DFT results

Crystal, Symmetry, Case, measured, Method, Volume [Å³ per atom]
monoclinic K₂AuCuSe₂, C2/m, +1.5% biaxial strain in the (010) plane, -, MACE-MPA-0 (machine-learned potential), 33
Ba4PtLi, C2/m, -, -, PET-OMat-S (machine-learned potential), 51
monoclinic HfZr₂S₂Te₄, Cm, -2.4% biaxial strain in the (001) plane, -, r²SCAN+D3(BJ), 28
15R-zinc sulfide, -, +1.5% uniaxial strain along [0001], "unstrained ZnS (15-layer polytype, R3m): volume = 19.85 Å³/atom (diffraction)", DFT-r2SCAN, 20